First-principles data

## wurtzite indium(III) phosphide
HSE06 results
calculated least direct gap: 1.44 eV
density: 4.71 g/cm³
energy above competing phases: -255 meV/atom
expt.: InP (F-43m): density = 4.8 g/cm³ (given as specific gravity); InP (P63mc): band gap = 1.42 eV (nanostructure, 300 K, photoluminescence)